Simulation summary

crystal & space group & system & functional & calculated bandgap energy [eV] & experiment \\
\hline
B$_{2}$Be$_{5}$Ca$_{4}$N$_{8}$ & Cm & no spin & GGA-PBE & 1.78 & - \\
CsLiHgCl4 & P2 & - & HSEsol & 4.41 & - \\
S$_{5}$SnTi$_{2}$ & C2/m & - & HSE06 & 0.86 & - \\
Na$_{4}$O$_{9}$P$_{2}$Sr$_{2}$ & I4/mmm & - & HSE06 & 5.36 & - \\
CaPbCl4 & I41/amd & - & r²SCAN+rVV10 & 4.31 & - \\
LaI3 & I4/m & - & r²SCAN & 2.56 & LaI3 (Cmcm): band gap = 3.3 eV \\
F$_{2}$Hg & Pmm2 & - & HSE06 & 1.59 & - \\
Ba$_{2}$Cl$_{6}$Ra & P-3m1 & - & r²SCAN0 & 7.70 & - \\
Al$_{2}$Se$_{4}$Zn & I-4 & - & DD-r²SCANH with spin-orbit coupling & 3.78 & band gap = 3.52 eV (13 K, optical energy gap) \\
CsF$_{3}$Pb & R3c & - & PBE0 & 5.47 & - \\
AuPb$_{2}$Pt$_{2}$Y$_{2}$ & P-4m2 & - & r²SCAN & 0.00 & - \\
O$_{6}$SrV$_{2}$ & C2/m & - & r²SCAN+rVV10 & 3.25 & - \\